Crystal & Symmetry & Case & Method & Remark & Result & lab value \\
\hline
TaSiC2 & P63mc & - & SevenNet-0 (machine-learned potential) & doubtful: it relaxed to a cell whose proportions differ from the given one's by over 8% & lowest optical phonon at the zone centre (negative if imaginary) 65.46 cm⁻¹ & - \\
ε-FeSi & P213 & uniaxial strain ε = +2.4% along [001] & r2SCAN & without LO-TO splitting & highest zone-center phonon frequency 485 cm-1 & unstrained FeSi (cubic B20, P213): highest zone-centre phonon = 454 cm⁻¹ (single crystal, 4 K, far-infrared reflectivity) \\
Mn-Ir compound MnIr3 & P63/mmc & - & PBEsol & not the ground state & density 19.61 g/cm³; mean distance to the nearest neighbour 2.630 Å; lattice constant a 5.371 Å; lattice constant c 4.281 Å; mean distance from the Ir site to its 12 nearest neighbours 2.666 Å & - \\
4H-Si & - & - & LDA & - & elastic Debye temperature 636.4 K & Si (Fd-3m): Debye temperature = 649 K (0 K, from elastic constants) \\
strontium europium magnesium antimonide (SrEuMg4Sb4) & P2/m & - & PBEsol & - & net magnetic moment 0.70 μB/atom & - \\
As2S3 & - & sheet & PBEsol & without LO-TO splitting & highest zone-center phonon frequency 384 cm-1 & - \\
Fe & I4/mmm & +1% biaxial strain parallel to (001) & EAM (force field) & doubtful: it relaxed to a cell whose proportions differ from the given one's by over 8% & energy relative to the unstrained cell 0.260 meV/atom; mean in-plane stress, positive in tension 0.106 GPa & - \\
AlGa2P2As & I-4m2 & - & PET-OMAD-S (machine-learned potential) & - & bulk modulus 75 GPa & - \\